Computed values

Within LDA, D03 Fe$_3$Ge (+3% equibiaxial strain in (110)) is found to have a magnetic moment of 1.34 μB/atom. When unstrained Fe3Ge (Fm-3m) is measured, the saturation moment per atom is 1.323 μB (saturation magnetisation). rhombohedral La$_2$YScO$_6$ (R3, No. 146) was studied in HISS (remark: doubtful), where its electron effective mass equals 0.70 m_e. Sc4Au3In (R-3m) was studied in LDA+SOC, where its density of states within about 0.2 eV of the Fermi level equals 0.847 states/eV per atom. orthorhombic Pb$_2$Sb$_2$O$_4$BrCl (Amm2, No. 38) (uniaxial [001] strain of -0.8%) was studied in sX-LDA, where its theoretical band gap equals 2.50 eV. Within r²SCAN, antiperovskite Sr$_3$NSb is found to have a lattice constant a of 5.195 Å, a density of 4.722 g/cm³, a mean distance to the nearest neighbour of 2.812 Å, a shortest distance from Sb to its first shell of neighbours of 3.673 Å and a longest distance from Sb to its first shell of neighbours of 3.673 Å. Measurements on it find a = 5.173 Å (cubic antiperovskite). Within r²SCAN+D3(BJ)-ATM, tetragonal FrRbK$_2$OCl$_2$ (I4mm, No. 107) is found to have an electron effective mass of 0.41 m_e. tetragonal TiTaSi (P4/nmm, No. 129) was studied in optB88-vdW, where its volume equals 16.8 Å³/atom. Within HISS, rhombohedral KYSSe (R3m, No. 160) is found to have an electron effective mass of 0.52 m_e. Within r²SCAN, β-NaFeO2-type magnesium silicon nitride (uniaxial [100] strain of -2.4%) is found to have an energy relative to the unstrained cell of 4.900 meV/atom and a uniaxial stress, positive in tension of -6.057 GPa. Within HSE06, rhombohedral PdNiO$_2$ (R$\bar{3}$m, No. 166) (remark: doubtful: the run may have ended in a false, metastable or unconverged electronic or spin state) is found to have a density of states within about 0.2 eV of the Fermi level of 0.454 states/eV per atom and a mean Fermi velocity of 3.685 10⁵ m/s. orthorhombic Hf$_2$WN (Immm, No. 71) was studied in N12, where its density of states within about 0.2 eV of the Fermi level equals 0.580 states/eV per atom and its mean Fermi velocity equals 3.279 10⁵ m/s. Within r²SCAN, tetragonal Sb$_4$GaNAs$_4$ (I$\bar{4}$, No. 82) is found to have a lattice constant a of 8.240 Å, a lattice constant c of 7.286 Å, a density of 5.845 g/cm³ and a mean distance to the nearest neighbour of 2.349 Å. cubic Ti$_3$Sn (Pm$\bar{3}$m, No. 221) ([111] axis strained by +1%, remaining dimensions unchanged) was studied in WC (remark: doubtful), where its mean Fermi velocity equals 1.821 10⁵ m/s. Within r²SCAN-L, tetragonal VPt$_2$ (I4/mmm, No. 139) is found to have a density of states within about 0.2 eV of the Fermi level of 0.667 states/eV per atom and a mean Fermi velocity of 3.286 10⁵ m/s. Within PBEsol, La2Rh4CoNiB2 (I4/mmm) is found to have a bulk modulus of 176 GPa. rhombohedral rubidium hexachlorozirconate (R$\bar{3}$, No. 148) was studied in r²SCAN+D3(BJ), where its theoretical smallest direct gap equals 3.975 eV. monoclinic Hf$_3$TeS$_2$H$_3$Br$_3$ (Cm, No. 8) was studied in r²SCAN+D3(BJ), where its formation energy equals -1.35 eV/atom. tetragonal CsCuCl$_2$ (P4/nmm, No. 129) was studied in LDA (remark: doubtful), where its hole mass (harmonic mean over directions) equals 1.804 m_e. rock-salt strontia (Fm$\bar{3}$m, No. 225) (shear strain of +1.2% between the [001] and [110] directions) was studied in PBEsol, where its energy relative to the unstrained cell equals 0.413 meV/atom and its shear stress equals 0.648 GPa. Within r²SCAN, orthorhombic ordered Ta$_{0.25}$Nb$_{0.75}$Ru (Imm2, No. 44) is found to have a density of 11.38 g/cm³, a mean distance to the nearest neighbour of 2.703 Å, a lattice constant a of 6.068 Å, a lattice constant b of 6.775 Å, a lattice constant c of 6.135 Å and a mean distance from Ta to its 14 nearest neighbours of 2.926 Å. Ti2CdC (P63/mmc) was studied in PBEsol+DMFT, where its theoretical band gap equals 0.00 eV. rhombohedral Cd$_3$GeI$_8$ (R$\bar{3}$m, No. 166) was studied in rVV10, where its elastic constant C33 equals 27.27 GPa, its elastic constant C44 equals 6.55 GPa, its highest zone-centre vibration of the computed cell equals 142.9 cm⁻¹, its energy of mixing from GeI2 and CdI2 in the R-3m structure equals 2.933 meV/atom and its Poisson's ratio (Hill average) equals 0.303. Ag2Ga2Se3Te (C2) was studied in r²SCAN, where its lowest optical phonon at the zone centre (negative if imaginary) equals 24.49 cm⁻¹. Within LDA, monoclinic ordered Cd$_{0.25}$Hg$_{0.75}$O (Pm, No. 6) (-2% equibiaxial strain in (010)) is found to have a volume of 14.6 Å³/atom.